Calculations on ordered Hf0.5Zr0.5O2 (space group #7) with DFT-r2SCAN yield a volume of 11.3 Å³ per atom.

Calculations on LaC8 (space group P6/mmm) with DFT-r2SCAN yield a volume of 11.3 Å³ per atom.

Calculations on sodium tantalum oxide (NaTaO3) (space group #160) with r²SCAN+rVV10 yield an energy of formation of -2.91 eV per atom. In the lab, NaTaO3 (orthorhombic perovskite, Pnma) shows a formation enthalpy of -1378 kJ/mol (powder, 298 K, oxide melt solution calorimetry with thermochemical cycle).

With DFT-r2SCAN, we obtain for Y2CH (space group #141) a largest atomic moment of 0.11 μB, a magnetisation of 0.15 T and a size of the spin polarisation at Fermi level of 25 %.

With DFT-r2SCAN, we obtain for the Nb-Mo-Pd compound Nb7Mo2Pd (space group #166) (wavelength: 633, thickness: 10) a mean absorption of a small sphere in water from 400 to 700 nm of 12.0 μm² per μm³, a mean absorption of a small sphere in water from 700 to 1350 nm of 2.4 μm² per μm³ and a mean ε2 of the transitions between bands from 800 to 2500 nm of 79.9.

With an independent-particle absorption spectrum (r²SCAN, shifted to HSE06's gap), we obtain for calcium carbide (Ca2C3) (space group #12) an electronic permittivity by independent particles of 7.13, a long-wave birefringence by independent particles of 1.187, a long-wave refractive index by independent particles of 2.67, a spread of the onset of absorption between polarisations of 0.44 eV and a computed height of the onset of absorption above the band gap of 0.23 eV.

With r²SCAN+rVV10, we obtain for monoclinic K2TeCl6 a density of 2.72 g/cm³, an energy above competing phases of -60 meV/atom and a cohesive energy of 2.88 eV/atom. Measurements on K2TeCl6 (phase not stated) find a density of 2.645 g/cm³.

Calculations on lead magnesium niobium oxide (Pb3MgNb2O9) (space group #65) with DFT-r2SCAN (remark: without LO-TO splitting) yield a top optical phonon of 818 cm⁻¹.